First-principles data

Formula & Symmetry & Functional & Remark & Result & measured \\
\hline
Ti4Ni2C & Fd-3m & DFT-r2SCAN & - & magnetic moment per atom 0.00 μ_B/atom & - \\
LiTi2VN4 & R-3m & DFT-r2SCAN & - & rigidity modulus 125 GPa; Young's modulus E 307 GPa & - \\
Ti2Fe2C & Fd-3m & DFT-r2SCAN & - & cell volume per atom 12.3 Å³ per atom & - \\
NaSrAuHgAs2 & Pmma & r2SCAN+rVV10 & - & calculated band gap 0.00 eV & - \\
cuprous chromite & R-3m & r2SCAN+U & - & maximum magnetic moment on an individual atom 2.44 Bohr magnetons; μ0M 0.00 T; energy change from FM to the most stable non-FM ordering -7 meV per magnetic atom & ordered moment = 2.8 μB (for Cr, give or take 0.2, the largest moment of an elliptical helix, at 5 K, by neutron diffraction, on a single crystal) \\
SrZn2MoN4 & P212121 & DFT-r2SCAN & - & cell volume per atom 14.0 Å³ per atom & - \\
MoCoPt2 & C2/m & DFT-r2SCAN & the magnetic order is undecided & magnetic moment per atom 0.51 μ_B/atom & - \\
In2V2Te5 & P63/mmc & r2SCAN+rVV10 & - & cell volume per atom 30.5 Å³ per atom & - \\
Fe2OCl4 & C2/m & r2SCAN+U+rVV10 & - & magnetic moment per atom 0.00 μ_B/atom & - \\
HfWO4 & P21/c & DFT-r2SCAN & - & calculated density 10.17 g/cc; decomposition energy (negative if stable) 40 meV per atom; cohesive energy 7.19 eV per atom; total density of states (TDOS) at EF 0.06 per eV per atom & - \\
TcClF3 & P42/mnm & r2SCAN+rVV10 & - & E_form -1.97 eV per atom & - \\
sodium tetratungstate & P-1 & DFT-r2SCAN & - & calculated density 6.25 g/cc; decomposition energy (negative if stable) 86 meV per atom; cohesive energy 5.97 eV per atom & - \\
LaCoHf2N4 & Cmcm & DFT-r2SCAN & - & E_form -1.51 eV per atom & - \\
ZnAl2S4 & Cm & DFT-r2SCAN & - & magnetic moment per atom 0.00 μ_B/atom & - \\
iron(II) oxide & Pnma & r2SCAN+U & - & E_form -1.40 eV per atom & FeO (Fm-3m): formation enthalpy = -1.41 eV/atom \\
CrTiO4 & P21/c & DFT-r2SCAN & - & bulk modulus B 247 GPa & - \\